DFT results

GGA-PBEsol predicts that substitutional S on the N site (SN) (3-fold site) in Hf₃N₂O₃ (space group No. 36) (sublattice concentration 1/8) has a calculated widest gap near the Fermi level of 2.798 eV and a calculated gap between filled and empty levels of 0.000 eV. GGA-PBEsol gives the Zn₄CdMgO₆ (100) surface (space group No. 12) (6.5-Å-thick slab) an ionization energy of 5.5 eV. HSE06 gives the Zn₃BeSeTe₃ (010) surface (space group No. 8) (6.2-Å-thick slab) a calculated smallest direct gap of 2.919 eV. HSE06 predicts that a neutral missing Pd atom (Va_Pd) (site 2 of 4) in Pd₉VTa₂ (space group No. 123) (simulation box of 24 atoms) (remark: not the ground state) has a net spin moment of the cell of 6.984 μB and a largest spin moment on one atom of 2.555 μB. BLYP gives the (110) surface of WRu2Zn (space group Fm-3m) (8.6 Å film) a work function of 4.1 eV. GGA-PBEsol gives a neutral missing Co atom (VCo) (site 1 of 4) in Co₈NbTi₃ (space group No. 8) (simulation box of 36 atoms) a density of states within about 0.4 eV of the Fermi level of 1.382 states/eV per atom. GGA-PBEsol predicts that the AlInSr₃Si₂ (010) surface (space group No. 44) (4.8-Å-thick slab) has a surface energy of 0.8 J/m². r²SCAN predicts that the MoW₄Ta (101̄0) surface (space group No. 164) (11.7-Å-thick slab) has a density of states within about 0.2 eV of the Fermi level of 0.601 states/eV per atom. HSE06 gives a (001) slab of Cd₄MgO₅ (≈9 Å thick, Cd → Ca substitution at the outermost Cd sites) an electron affinity of 1.8 eV. HSE06 predicts that the Ba₂SbSnP (100) surface (space group No. 11) (14.7-Å-thick slab) has a calculated smallest direct gap of 0.793 eV. r²SCAN gives Ni₂CeP₂ (space group No. 139) a density of states within about 0.2 eV of the Fermi level of 0.859 states/eV per atom. HSE03 predicts that the (100) surface of BaCaPt (space group P4/nmm) (9.4 Å film) has a work function of 2.5 eV. HSE06 gives BiTi₂ (space group No. 139) a density of states within about 0.2 eV of the Fermi level of 0.702 states/eV per atom. HSE06 gives a 2D slab of LaBrI₂ a lattice constant a of 4.369 Å, a lattice constant b of 9.995 Å and a height between the outermost atoms of 4.185 Å. HSE06 gives the InMgCa₃ (001) surface (space group No. 63) (10.9-Å-thick slab) a density of states within about 0.2 eV of the Fermi level of 0.490 states/eV per atom. BEEF-vdW gives a neutral O interstitial in BaCu2In (space group R-3m) (32-atom cell) a density of states within about 0.4 eV of the Fermi level of 0.500 states/eV per atom. r²SCAN predicts that AgPt₃ (space group No. 139) has a lattice constant a of 3.965 Å and a lattice constant c of 7.962 Å. GGA-PBEsol predicts that a neutral missing O atom (VO) (site 8 of 8) in Na₂Te₃Mo₃O₁₆ (space group No. 5) (24-atom supercell, elemental reference states) has a formation energy of 2.6 eV. When Sc2S3 (Fddd) is measured, the optical gap is 2.53 eV (at an unstated temperature, by diffuse reflectance, on a powder). r²SCAN50 predicts that Sc₂S₃ (space group No. 70) has a calculated widest gap near the Fermi level of 4.552 eV and a calculated gap between filled and empty levels of 4.552 eV. HSE06 gives a neutral Sr antisite on the La site (SrLa) in Sn₃La₄Sr₂O₂ (space group No. 139) (simulation box of 33 atoms) a calculated gap between filled and empty levels of 0.000 eV. optB88-vdW gives the (101) surface of MoPt3Cu2 (space group P4/mmm) (10.7 Å film) a work function of 5.1 eV. BLYP gives substitutional Ge on the In site (GeIn) in In₃Ni₃Mg₂ (space group No. 193) (sublattice concentration 1/12) (remark: doubtful: it includes the strain energy of another functional's geometry) a substitution energy of -0.1 eV. WC gives neutral N at an interstitial site (Nᵢ) in Al₃NiPtRh (space group No. 99) (24-atom supercell, elemental reference states) (remark: doubtful: it includes the strain energy of another functional's geometry) a formation energy of 0.6 eV. GGA-PBEsol gives the ZnCu₄Mg₅ (101) surface (space group No. 123) (9.2-Å-thick slab) (remark: doubtful: the differences between the cells may be largely numerical noise or rounding) a work function of 3.9 eV. LDA predicts that Ba4SbTe2Br (space group I4/mmm) (remark: doubtful) has an electron effective mass of 0.36 electron masses. MACE-MPA-0 (machine-learned potential) gives a neutral missing Br atom (VBr) in BaO₆Br₂ (space group No. 15) (36-atom supercell, elemental reference states) a formation energy of 1.2 eV. HSE06 gives the VLiF₆ (010) surface (space group No. 12) (10.8-Å-thick slab) an electron affinity of 6.5 eV. HISS predicts that the (010) surface of AgAlS2 (space group Pna21) (11.8 Å film) has an ionization energy of 7.2 eV. HSE06 predicts that substitutional Nb on the Si site (NbSi) in monoclinic La₂SiO₅ (sublattice concentration 1/4) has a substitution energy of 2.7 eV. optB88-vdW predicts that Ir₉HfSc₂ (space group No. 123) has a density of states within about 0.4 eV of the Fermi level of 0.887 states/eV per atom. HISS predicts that the Rb₂TeO₂F₄ (110) surface (space group No. 12) (10.4-Å-thick slab) has an electron affinity of 1.5 eV. GGA-PBEsol gives substitutional Mo on the Al site (MoAl) in chalcopyrite AlCuS₂ (sublattice concentration 1/8) a substitution energy of 3.3 eV.